Calculated properties

crystal, symmetry, case, functional, result, experiment
TaNbO4, C2/m, -, DFT-HSE06, calculated minimum direct energy gap 0.71 eV, -
niobium telluride (Nb5Te4), I4/m, -, DFT-r2SCAN, ρ 8.11 g/cc; decomposition energy (negative if stable) 17 meV/atom; E_coh per atom 5.03 eV/atom; D(E_F) 0.57 per eV per atom, -
wurtzite cadmium telluride, -, -, DFT-r2SCAN, shear modulus G 14 GPa; Young's modulus of elasticity 37 GPa, "CdTe (F-43m): shear modulus 13.9 GPa (polycrystal), Young's modulus 36.5 GPa (polycrystal, 298 K, hot-pressed)"
manganese iron boride (MnFeB2), P2_1/m, -, DFT-r2SCAN, mean atomic volume 8.2 Å3/atom, -
RbN2, Immm, (10-1) surface, DFT-r2SCAN, E_surf 0.27 J/m², -
barium aluminum fluoride (Ba3AlF9), Pnma, -, DFT-r2SCAN, mean atomic volume 15.9 Å3/atom, volume 16.03 Å³/atom (diffraction)
NbPS, Immm, -, DFT-r2SCAN, mean atomic volume 16.4 Å3/atom, volume 16.08 Å³/atom (diffraction)
yttrium aluminum nitride (YAl3N4), Cm, -, DFT-r2SCAN, bulk modulus K 168 GPa, -
yttrium hafnium nitride (YHf3N4), Cmmm, -, DFT-r2SCAN, shear modulus G 170 GPa; Young's modulus of elasticity 417 GPa, -
La12Co6Ag intermetallic, Im-3, -, DFT-r2SCAN, ρ 6.73 g/cc; decomposition energy (negative if stable) 61 meV/atom; E_coh per atom 4.15 eV/atom; D(E_F) 0.90 per eV per atom, -
Fe3Co intermetallic, P4/mmm, -, DFT-r2SCAN, ρ 8.17 g/cc; decomposition energy (negative if stable) -1 meV/atom; D(E_F) 0.32 per eV per atom, -
TiGeO4, P-421m, -, DFT-r2SCAN, mean atomic volume 9.9 Å3/atom, -
SbAsS3, Pnma, -, r²SCAN+rVV10, bulk modulus K 27 GPa, -
Ba3P2Se4O4, P-1, -, diffusion Monte Carlo on cohesion (with LDA's fixed nodes), diffusion Monte Carlo cohesive energy 4.74 eV/atom, -
La4N2Cl, R-3m, -, r²SCAN+rVV10, IP of the freestanding monolayer 3.35 eV; vacuum potential step across an isolated monolayer 0.00 eV; calculated bulk-to-monolayer band-gap widening 0.00 eV; 2D magnetization M_2D of a freestanding layer 9.7 μB per nm²; exfoliation energy 85.5 meV/Å², -
calcium nickel phosphide (Ca2Ni6P5), I4/mmm, "(105) surface, spin polarization neglected", DFT-r2SCAN, work function Φ 4.14 eV, -